Simulation summary

Within hybrid DFT (HSE06), SnCo2La2 in #15 is found to have a computed VBM–CBM gap of 0.00 eV.

Within hybrid DFT (HSE06), TaK3Te2S2 in #42 is found to have a computed VBM–CBM gap of 2.37 eV.

GaAu2Ca3 in #123 was studied in DFT (r2SCAN), where its computed VBM–CBM gap equals 0.00 eV.

C15H6F3NO6S in P-1 was studied in r2SCAN+rVV10, where its computed VBM–CBM gap equals 2.92 eV.

Li2GeO3 (lithium metagermanate) in #36 was studied in hybrid DFT (HSE06), where its computed VBM–CBM gap equals 5.67 eV. Experiment gives it an optical gap of 6.0 eV.

MnFrAtO6 in #149 was studied in hybrid DFT (HSE06), where its computed VBM–CBM gap equals 2.57 eV.

Within DFT (r2SCAN), PtNaRbP2 in #63 is found to have a computed VBM–CBM gap of 0.61 eV.

RbMoS2O8 in #147 was studied in hybrid DFT (HSE06), where its computed VBM–CBM gap equals 3.96 eV.

SrSbTeO6 in P-31c was studied in hybrid DFT (HSE06), where its computed VBM–CBM gap equals 0.90 eV.

Within DFT (r2SCAN), Sn2InPt2 in #194 is found to have a computed VBM–CBM gap of 0.00 eV.

Eu2RbF8 in #12 was studied in hybrid DFT (HSE06), where its computed VBM–CBM gap equals 0.00 eV.

Within hybrid DFT (HSE06), Gd2O2(CO3) (gadolinium oxycarbonate) in #40 is found to have a computed VBM–CBM gap of 5.96 eV.

Within hybrid DFT (HSE06), C13H19NO5 in #4 is found to have a computed VBM–CBM gap of 5.84 eV.

Within hybrid DFT (HSE06), HfBaSi3O9 in #188 is found to have a computed VBM–CBM gap of 6.48 eV.

Ni2RhSb in C2/m was studied in hybrid DFT (HSE06), where its computed VBM–CBM gap equals 0.00 eV.

GaIn2Au5 in #1 was studied in hybrid DFT (HSE06), where its computed VBM–CBM gap equals 0.00 eV.